Computed values

Formula & Symmetry & Case & Theory & Result & measured \\
\hline
TiGeSi$_4$N$_8$ & I-4, No. 82 & - & GFN1-xTB (tight binding) & electron band mass 4.06 mₑ & - \\
ThCr2Si2-type Co$_2$LaP$_2$ & I4/mmm, No. 139 & - & GGA-PBE & magnetic moment 0.2 Bohr magnetons per atom & net moment = 0.184 μB/atom (at 2 K, from Arrott plots of the magnetisation, on a single crystal) \\
AlScY$_2$N$_4$ & R3m, No. 160 & R3m configuration, 30% heteroatomic pairs & PET-OMat-S+D3(BJ) (machine-learned potential) & formation energy from the elements -1.7 eV/atom & - \\
Al$_2$In$_2$N$_3$As & Cm, No. 8 & +2.4% uniaxial deformation along [010], cell otherwise fixed & GGA-PBEsol & mean nearest-neighbor separation 2.038 Å; shortest Al–neighbor distance in the first coordination shell 1.880 Å; longest Al–X distance (X = first-shell neighbor) 2.070 Å & - \\